Crystal & Space group & Case & Functional & Remark & Calculated Eg^dir [eV] & experimental value \\
\hline
hafnium dioxide & - & (001)-cut slab, thickness ≈ 10 Å & r²SCAN & - & 4.264 & - \\
Mg3P2 & P-3m1 & (11-20) surface, 12.4 Å film & r²SCAN & - & 1.429 & bulk Mg3P2 (Ia-3): band gap 1.6 eV (approximate value) \\
ordered Cd0.5Zn0.5S & - & (11-20)-cut slab, ≈8-Å-thick layer, indices in the ordered crystal's lattice basis & HSE06@PBE & - & 3.212 & - \\
Si3GeSn2 & Imm2, No. 44 & - & PBEsol & doubtful: the gap is so narrow that the bands may be crossed or inverted & 0.158 & - \\
TlSe-type thallium indium sulfide & I4/mcm, No. 140 & - & r²SCAN & - & 1.244 & TlInS2 (monoclinic layered, C2/c): smallest direct gap 2.28 eV (300 K, optical measurements) \\
CsCl-type muriate of potash & - & - & PBE+D4 & - & 5.061 & KCl (Fm-3m): band gap 8.4 eV (direct) \\
hexagonal yttrium(III) oxide & P-3m1, No. 164 & (11-20) surface, 11.0 Å thick layer & HSE06@PBE & - & 4.303 & bulk Y2O3 (Ia-3): band gap 5.5 eV \\
diaspore (HAlO2) & Pnma, No. 62 & (010) surface, 5.7 Å thick layer & PBEsol & - & 4.435 & - \\